{"formula": "intermetallic Co2FeIn", "sg": "P4/mmm", "xc": "PBE", "formation energy [eV/atom]": 0.04}
{"formula": "ordered Hf0.5Ti0.5Te2", "sg": "Pc", "xc": "PET-MAD-S 1.6 (machine-learned potential)", "formation energy [eV/atom]": -0.71}
{"formula": "ordered ZnS0.5Se0.5", "sg": "Pmn2_1", "xc": "PET-OMat-S (machine-learned potential)", "formation energy [eV/atom]": -0.75}
{"formula": "hafnium tungsten nitride HfWN2", "sg": "P3m1", "xc": "PW91", "remark": "doubtful: it includes the strain energy of another functional's geometry", "formation energy [eV/atom]": -0.62}
{"formula": "intermetallic MnCoNi6", "sg": "Pmm2", "xc": "MACE-MPA-0 (machine-learned potential)", "formation energy [eV/atom]": -0.04}
{"formula": "ordered HfPtS3.5Se0.5", "sg": "Cm", "xc": "r2SCAN", "formation energy [eV/atom]": -1.03}
{"formula": "Ti2PbCaO5Se", "sg": "Amm2", "xc": "r2SCAN", "formation energy [eV/atom]": -2.63}
{"formula": "cubic SrF2", "xc": "PBEsol", "remark": "doubtful: it includes the strain energy of another functional's geometry", "formation energy [eV/atom]": -3.95, "experiment": "formation enthalpy -1214 kJ/mol, or -4.194 eV/atom (298 K)"}
{"formula": "niobium tungsten sulfide NbW3S8", "sg": "P-6m2", "xc": "LDA", "remark": "doubtful: it includes the strain energy of another functional's geometry", "formation energy [eV/atom]": -1.06}
{"formula": "Nb2S3Se", "sg": "P3m1", "xc": "PBE+D3(BJ)", "formation energy [eV/atom]": -1.08}
{"formula": "Zr2S3Se", "case": "sheet", "xc": "PBEsol", "formation energy [eV/atom]": -1.53}
{"formula": "β-AlGaO3", "sg": "C2/m", "xc": "PBEsol", "formation energy [eV/atom]": -2.53}
{"formula": "zirconium titanium nitride ZrTi2N3", "sg": "P-3m1", "xc": "optB88-vdW", "formation energy [eV/atom]": -1.97}
{"formula": "beryllium zinc sulfide BeZn3S4", "sg": "P3m1", "xc": "PBEsol", "formation energy [eV/atom]": -0.85}
{"formula": "intermetallic Ti4W2AlSn", "sg": "R-3m", "xc": "vdW-DF-C09", "formation energy [eV/atom]": -0.24}
{"formula": "L10 FeNi", "sg": "P4/mmm", "xc": "PBEsol", "formation energy [eV/atom]": -0.06}
{"formula": "SnSb2Te4", "sg": "R-3m", "xc": "PET-MAD-S 1.6 (machine-learned potential)", "remark": "doubtful: it includes the strain energy of another functional's geometry", "formation energy [eV/atom]": -0.18, "experiment": "formation enthalpy -140.4 kJ/mol (298 K, EMF)"}
{"formula": "NbTaAl10", "sg": "P312", "xc": "PET-OMat-S (machine-learned potential)", "formation energy [eV/atom]": -0.20}
{"formula": "GaHgSeTe", "sg": "P-6m2", "xc": "LDA", "remark": "doubtful: it includes the strain energy of another functional's geometry", "formation energy [eV/atom]": -0.12}
{"formula": "ordered Mg0.125Hg0.875O", "sg": "P3m1", "xc": "PBE", "remark": "doubtful: it includes the strain energy of another functional's geometry", "formation energy [eV/atom]": -0.44}
{"formula": "Ba2LaFeO6", "sg": "Fm-3m", "xc": "MS2", "remark": "doubtful: it includes the strain energy of another functional's geometry", "formation energy [eV/atom]": -2.58}
{"formula": "lithium arsenide Li2As3", "sg": "C2/m", "xc": "PBE+D3(BJ)", "formation energy [eV/atom]": -0.24}
{"formula": "BP", "sg": "P6_3/mmc", "xc": "r²SCAN+rVV10", "formation energy [eV/atom]": -0.07, "experiment": "BP (F-43m): formation enthalpy -115.5 kJ/mol, or -0.5984 eV/atom (298 K, fluorine combustion calorimetry)"}
{"formula": "ordered Mg2Hf0.5Ti0.5Se4", "sg": "P222_1", "xc": "MACE-MPA-0+D3(BJ) (machine-learned potential)", "formation energy [eV/atom]": -1.20}
{"formula": "intermetallic RuCu2", "sg": "Fm-3m", "xc": "PBEsol", "remark": "doubtful: it includes the strain energy of another functional's geometry", "formation energy [eV/atom]": 1.01}
{"formula": "In3GaP3Sb", "sg": "Pm", "xc": "r²SCAN+rVV10", "remark": "doubtful: it includes the strain energy of another functional's geometry", "formation energy [eV/atom]": -0.27}
{"formula": "niobium molybdenum nitride NbMoN2", "sg": "P-3m1", "xc": "r2SCAN", "remark": "doubtful: the cell's symmetry or starting geometry may have kept it from a lower structure", "formation energy [eV/atom]": -0.81}
{"formula": "ordered LuInAl0.5Ga0.5N3", "sg": "Pm", "xc": "MACE-MPA-0+D3(BJ) (machine-learned potential)", "formation energy [eV/atom]": -0.87}
{"formula": "zirconium tin telluride ZrSnTe4", "sg": "P-4m2", "xc": "PET-OMat-S (machine-learned potential)", "formation energy [eV/atom]": -0.36}
{"formula": "ordered Al0.75In0.25P", "sg": "Amm2", "case": "ordered, space group Ima2", "xc": "AM05", "remark": "doubtful: it includes the strain energy of another functional's geometry", "formation energy [eV/atom]": -0.44}
{"formula": "Al3In2NSb4", "sg": "R3m", "xc": "BLYP", "remark": "doubtful: it includes the strain energy of another functional's geometry", "formation energy [eV/atom]": -0.10}
{"formula": "lead tin cadmium sulfide Pb2SnCd2S5", "sg": "R3m", "xc": "LDA", "formation energy [eV/atom]": -0.65}